We ran r2SCAN on NaBaH3 [R-3c] (remark: without LO-TO splitting) and found that its highest phonon wavenumber at q = 0 (without LO–TO splitting) is 1148 cm-1.

We ran r2SCAN on Na2CuTaS4 [I-42m] (remark: without LO-TO splitting) and found that its highest phonon wavenumber at q = 0 (without LO–TO splitting) is 428 cm-1.

When K2UZrO6 [Fm-3m] is calculated with PBEsol (remark: without LO-TO splitting), the highest phonon wavenumber at q = 0 (without LO–TO splitting) is 828 cm-1.

We ran HSE06 on BiAlWO6 [P312] (remark: without LO-TO splitting) and found that its highest phonon wavenumber at q = 0 (without LO–TO splitting) is 833 cm-1.

We ran r2SCAN on lithium metaantimonate [C2/m] (remark: without LO-TO splitting) and found that its highest phonon wavenumber at q = 0 (without LO–TO splitting) is 674 cm-1.

When Cu2P2SeS [Cc] is calculated with r2SCAN (remark: without LO-TO splitting), the highest phonon wavenumber at q = 0 (without LO–TO splitting) is 466 cm-1.

When NaZrNSe [Pmmn] is calculated with r2SCAN+rVV10 (remark: without LO-TO splitting), the highest phonon wavenumber at q = 0 (without LO–TO splitting) is 594 cm-1.

When caesium tribromide [R-3m] is calculated with r2SCAN (remark: without LO-TO splitting), the highest phonon wavenumber at q = 0 (without LO–TO splitting) is 169 cm-1.

We ran r2SCAN on BaSbO3 [R-3] (remark: without LO-TO splitting) and found that its highest phonon wavenumber at q = 0 (without LO–TO splitting) is 606 cm-1. Experimentally, BaSbO3 (breathing-distorted cubic perovskite, Fm-3m) has a highest zone-centre phonon of 672 cm⁻¹ (powder, Raman scattering).

When RhPS4 [C2/m] is calculated with r2SCAN+D4 (remark: without LO-TO splitting), the highest phonon wavenumber at q = 0 (without LO–TO splitting) is 602 cm-1.

We ran r2SCAN+rVV10 on Zn2(NH2)F3 [P21/m] (remark: without LO-TO splitting) and found that its highest phonon wavenumber at q = 0 (without LO–TO splitting) is 3531 cm-1.

We ran r2SCAN+rVV10 on BaCaCdSb2 [Cmc21] (remark: without LO-TO splitting) and found that its highest phonon wavenumber at q = 0 (without LO–TO splitting) is 219 cm-1.